Calculated properties

3R-WS2 (space group R3m), -2.25% biaxial strain in the (0001) plane, other dimensions held by r2SCAN+D3(BJ) → lowest q = 0 optical phonon frequency ν_opt (minus sign if imaginary) 306.6 cm⁻¹, mean high-frequency relative permittivity 10.71, zero-frequency electronic refractive index (directional average) 3.273, optical birefringence (extraordinary minus ordinary) -1.166; vs measured: WS2 (P63/mmc): size of the birefringence = 1.31 (roughly, optically negative, for light of 1,550 nm, by spectroscopic ellipsometry, on exfoliated multilayer flakes); unstrained WS2 (3R, R3m): electronic permittivity = 6.8 (along c, from reflectance at 0.83 um, at liquid-nitrogen temperature); unstrained WS2 (layered, uniaxial, P63/mmc): refractive index = 2.44 (at 1550 nm, along c, spectroscopic ellipsometry)
YRuBi (space group F-43m) by vdW-DF2 → lowest q = 0 optical phonon frequency ν_opt (minus sign if imaginary) 91.91 cm⁻¹
Ag4CuNiIn2 (space group Pmm2) by MACE-MPA-0 (machine-learned potential) → lowest q = 0 optical phonon frequency ν_opt (minus sign if imaginary) 48.74 cm⁻¹
RbBiO2 (space group C2/c) by DFT-PBE → lowest q = 0 optical phonon frequency ν_opt (minus sign if imaginary) 54.33 cm⁻¹